{"formula": "Cu2CdGeS3Te", "sg": "Cm", "case": "(010) surface, 7.9 Å film", "xc": "r²SCAN", "surface energy [J/m²]": 0.47}
{"formula": "TiS₂ (titanium sulfide)", "sg": "P6₃mc", "case": "two-dimensional crystal, 1 layer thick", "xc": "r²SCAN", "electron affinity [eV]": 5.75}
{"formula": "Mg₅CdS₆ (magnesium cadmium sulfide)", "case": "(010) slab, thickness ≈ 11 Å, indexed as {110} in the underlying cubic cell, Se substituted for the outermost S", "xc": "r²SCAN", "electron affinity [eV]": 3.37}
{"formula": "IrSn intermetallic", "sg": "P3̄m1", "xc": "HSE06", "density of states within about 0.4 eV of the Fermi level [states/eV per atom]": 0.292}
{"formula": "Fr₂TeCl₆", "sg": "Fm3̄m", "xc": "PBEsol", "volume [Å³ per atom]": 32.6}
{"formula": "RhBiS (rhodium bismuth sulfide)", "sg": "P2₁3", "xc": "MACE-MPA-0+D3(BJ) (machine-learned potential)", "volume [Å³ per atom]": 19.4}
{"formula": "Ba₂AuGa₃Ge₄ (barium gold gallium germanide)", "sg": "P4̄m2", "case": "V_Ga× (5-fold site), supercell size: 40 atoms", "xc": "rev-vdW-DF2", "density of states within about 0.4 eV of the Fermi level [states/eV per atom]": 0.356}
{"formula": "LaNiO₆At", "sg": "P312", "case": "Hᵢ×, supercell size: 27 atoms", "xc": "HSE06", "calculated gap between filled and empty levels [eV]": 0.961, "net spin moment of the cell [μB]": 1}
{"formula": "TaVSi (tantalum vanadium silicide)", "sg": "P4/nmm", "xc": "PBEsol", "energy of formation [eV per atom]": -0.62}
{"formula": "gamma-LiFeO2", "sg": "I41/amd", "case": "(001) surface, 4.1 Å film", "xc": "PBEsol", "density of states within about 0.2 eV of the Fermi level [states/eV per atom]": 0.370, "spin polarisation near the Fermi level [%]": -33.92, "largest spin moment on one atom [μB]": 3.468}
{"formula": "2H-NbTe₂", "case": "V_Nb×, supercell size: 24 atoms", "xc": "r²SCAN+D3(BJ)", "density of states within about 0.4 eV of the Fermi level [states/eV per atom]": 0.583}
{"formula": "FeCoPt2", "sg": "Cm", "xc": "vdW-DF-cx", "net moment [μB per atom]": 1.34}
{"formula": "CaPdCd", "sg": "Pnma", "case": "(001) surface, 8.4 Å film", "xc": "r²SCAN", "mean distance to the nearest neighbour [Å]": 2.806, "distance between the film's outermost nuclei [Å]": 7.045, "shortest distance between two atoms [Å]": 2.722}
{"formula": "B2 TiRu", "sg": "Pm-3m", "case": "Mn substituting for Ru, 1 in 16", "xc": "PBEsol+DMFT", "largest lasting moment of a d shell in the paramagnet [μB]": 0.067, "largest instantaneous moment of a d shell [μB]": 1.870}
{"formula": "Cs2SnCl4Br2", "sg": "I4/mmm", "case": "Te substituting for Cl, 1 in 16", "xc": "DD-PBE0", "calculated widest gap near the Fermi level [eV]": 3.101, "calculated gap between filled and empty levels [eV]": 3.101, "net spin moment of the cell [μB]": 1, "largest spin moment on one atom [μB]": 0.619}
{"formula": "Ga2Al2AsSb3", "sg": "Pm", "case": "Pb substituting for Ga (site 4 of 4), 1 in 8", "xc": "PBEsol", "remark": "doubtful", "substitution energy [eV]": 1.19}
{"formula": "Pb₄SnSSe₄", "sg": "R3m", "case": "Cl_S, 1/4 substitution", "xc": "r²SCAN", "calculated widest gap near the Fermi level [eV]": 0.529, "calculated gap between filled and empty levels [eV]": 0.000}
{"formula": "In₃Se₂S₂(110)", "sg": "C2/m", "case": "film thickness 11.1 Å", "xc": "BEEF-vdW", "work function [eV]": 5.37}
{"formula": "Al₃BN₂P₂", "sg": "P3m1", "case": "B_Al× (site 2 of 3), supercell size: 32 atoms", "xc": "r²SCAN", "mean outward shift of the defect site's first shell of neighbours [Å]": -0.240, "largest shift of a host atom [Å]": 0.240}
{"formula": "Ba₃Sn₂ intermetallic", "sg": "P4₃2₁2", "case": "(100) face, film thickness 9.8 Å", "xc": "r²SCAN", "work function [eV]": 2.61}
{"formula": "LaAuCu4", "sg": "F-43m", "case": "Cd substituting for Au, 1 in 4", "xc": "r²SCAN+SOC", "density of states within about 0.4 eV of the Fermi level [states/eV per atom]": 0.424}
{"formula": "Ca3ZrPd4", "sg": "P4/mmm", "case": "Nb substituting for Zr, 1 in 4", "xc": "r²SCAN+SOC", "density of states within about 0.4 eV of the Fermi level [states/eV per atom]": 0.468}
{"formula": "Cs₃BP₂", "sg": "C2/c", "xc": "r²SCAN", "volume [Å³ per atom]": 37.4, "observed": "volume 36.78 Å³/atom (diffraction)"}
{"formula": "NbRhCoGa", "sg": "I-4m2", "case": "neutral Nb-on-Rh antisite, 32-atom cell, from the pure elements", "xc": "N12", "remark": "doubtful: it includes the strain energy of another functional's geometry", "defect formation energy [eV]": 1.84}